Computed values

| crystal | space group | case | theory | result | measured |
|---|---|---|---|---|---|
| LiCa2Ge3 | Pnnm | - | DFT-PBEsol | average volume per atom 21.8 A^3/atom | volume 22.54 Å³/atom (diffraction) |
| Bi2Te3 | R-3m | - | G0W0@r2SCAN (with r2SCAN's spin-orbit coupling added) | calculated G0W0+SOC direct band gap 0.50 eV; smallest vertical gap minus band gap by single-shot GW including spin-orbit effects 0.18 eV | - |
| Na3Y4AgSe2S6 | R-3m | - | DFT-r2SCAN | average volume per atom 23.1 A^3/atom | - |
| Ni9As8(110) surface | Fm-3m | ISPIN = 1 | r2SCAN+rVV10 | specific surface energy 1.27 J m⁻² | - |
| BaSe3 | P-421m | - | DFT-HSE06 | calculated minimum direct band gap 1.99 eV | smallest direct gap 1.7 eV (powder, optical absorption edge) |
| PbGe51(10-14) surface | R3 | - | DFT-r2SCAN | specific surface energy 1.14 J m⁻² | - |
| zeta-Ta4C3 | R-3m | - | DFT-r2SCAN | average volume per atom 12.3 A^3/atom | - |
| Ti3AlGeSi4(112) surface | I41/amd | - | DFT-r2SCAN | work function 4.23 eV | - |
| Cu5AuGa2Al4O12 | P2/m | - | DFT-r2SCAN | r2SCAN electronic dielectric constant 5.63 | - |
| Sc2Ge2O7 | Fd-3m | - | DD-r2SCANH with spin-orbit coupling | calculated bandgap 6.49 eV | - |
| PbSn7Te8 | Fm-3m | - | r2SCAN+rVV10 | K_0 46 GPa | - |
| CsSc6Se8 | P2/m | - | DFT-r2SCAN | crystal density 4.34 g/cm^3; E_compound − E_competing phases 20 meV/atom; cohesive energy (E_coh) 4.90 eV/atom; density of states at the Fermi level 0.32 per eV per atom | - |